Computed values

PET-OMat-S (machine-learned potential) predicts that Hf1 N2 Zr1 (space group P6₃/mmc) has a volume per atom of 12.0 Å³ per atom. r2SCAN predicts that SrGeS2 (space group Pm) (remark: doubtful: it includes the strain energy of another functional's geometry) has a ΔHf of -1.36 eV/atom. PBEsol predicts that Al1 Au2 In1 (space group P4/mmm) has a density of states within about 0.2 eV of the Fermi energy of 0.376 states/eV per atom and an average electron speed at the Fermi level of 10.34 10⁵ m/s. r2SCAN gives Al5 P2 Sb3 (space group C2) a D_calc of 3.665 g/cm3, a mean nearest-neighbour (NN) spacing of 2.471 Å, a cell parameter a of 13.12 Å, a b-axis lattice constant of 5.889 Å, a c-axis lattice parameter of 9.286 Å and an interaxial angle β in the conventional cell of 134.7 degrees. r2SCAN+D3(BJ) gives S3 Te1 V1 Zr1 (space group P3m1) (same cell size and shape as HfZrS₃Te) a lowest zone-centre optic mode frequency (negative when imaginary) of 19.82 cm-1. PET-OMAD-S (machine-learned potential) gives Ag8 Cu1 Ni1 (space group Cmmm) a volume per atom of 15.5 Å³ per atom. r2SCAN predicts that Al1 F6 Rh1 (space group R3̄) (+3% uniaxial deformation along [11̄00], cell otherwise fixed) has a low-frequency dielectric constant of 5.0. MS-PBEl predicts that TiSi2-type TiGe₂ (-0.5% biaxial strain parallel to (001)) has a volume per atom of 15.7 Å³ per atom. In the lab, unstrained TiGe2 (Fddd) shows a volume of 15.97 Å³/atom (diffraction). HSE06 predicts that Mn2FeRu (space group Pmm2) (at 4 GPa) (remark: without LO-TO splitting) has a top zone-centre optical mode of 272 cm-1. PET-MAD-S 1.6 (machine-learned potential) predicts that Ru1 Si2 Ti2 (space group C2/m) has a volume per atom of 14.5 Å³ per atom. LDA gives B2 S6 Sn1 Ti1 (space group R3̄) (+1% biaxial strain parallel to (0001)) a lowest zone-centre optic mode frequency (negative when imaginary) of 50.81 cm-1. LDA gives Pb3 Se1 Te2 (space group Immm) (+2% biaxial strain in (001), no Poisson relaxation) a calculated lowest direct band-gap energy E_dir of 0.523 eV. Hartree-Fock gives B7 Bi3 P2 Sb2 (space group R3m) (under 2.5 GPa) a calculated lowest direct band-gap energy E_dir of 6.162 eV. HSE06 gives Hf1 N6 Ti5 (space group P3̄m1) a density of states within about 0.4 eV of the Fermi energy of 0.321 states/eV per atom. PET-OMat-S (machine-learned potential) gives Mg1 Pt2 Sr1 Zr1 (space group I4̄m2) a volume per atom of 23.0 Å³ per atom. LDA predicts that B20 MnSi (space group P213) (+2.25% biaxial strain in the (001) plane) has a density of states within about 0.2 eV of the Fermi energy of 0.783 states/eV per atom, a spin polarization ratio near the Fermi energy of 7.27 % and a largest single-site spin moment (m_max) of 1.943 Bohr magnetons. In the lab, unstrained MnSi (cubic B20, P213) shows an ordered moment of 0.4 μB (for Mn, helimagnetic ordered state). GW (G0W0@HSE06) gives Br1 I3 Rb2 Sn1 (space group Immm) a calculated bandgap of 2.05 eV. r2SCAN-L predicts that InAlAsSb (space group Pmm2) (at 1 GPa) has a calculated lowest direct band-gap energy E_dir of 0.508 eV. PBEsol gives CuAlTe2 (space group I-42d) (at 0.5 GPa) a lowest zone-centre optic mode frequency (negative when imaginary) of 56.08 cm-1, a κl,avg (300 K) of 12.71 W m-1 K-1, a lattice thermal conductivity κ⊥ (normal to c) at 300 K of 12.86 W m-1 K-1, a lattice thermal conductivity κL along c at 300 K of 12.40 W m-1 K-1 and an average lattice thermal conductivity of the isotopically pure crystal at 300 K of 13.03 W m-1 K-1. When CuAlTe2 (I-42d) at ambient pressure is measured, the thermal conductivity is 5.6 W/(m K) (300 K, less the electrons' part). When CuAlTe2 (chalcopyrite, I-42d) at ambient pressure is measured, the thermal conductivity is 0.032 W/(cm K) and the thermal conductivity is 0.0325 W/(cm K). OFR2 gives CaPdCu4 (space group F-43m) a density of states within about 0.2 eV of the Fermi energy of 0.261 states/eV per atom. LAK gives F6 Ni1 Sn1 (space group R3̄) (-3% uniaxial deformation along [0001], cell otherwise fixed) a magnetic moment of 0.25 Bohr magnetons per atom. PBEsol predicts that Ca1 Pb2 Se3 Sr1 Te1 (space group Pm) has an electron effective mass m* of 0.20 mₑ. r2SCAN predicts that Co2 Yb1 (space group Fd3̄m) (+3% biaxial strain parallel to (001)) has a calculated bandgap of 0.00 eV. r2SCAN predicts that wurtzite CdTe (space group P6₃mc) (uniaxial [0001] strain of -0.5%) has a volume per atom of 35.2 Å³ per atom. Experimentally, unstrained CdTe (F-43m) has a volume of 34.01 Å³/atom (diffraction).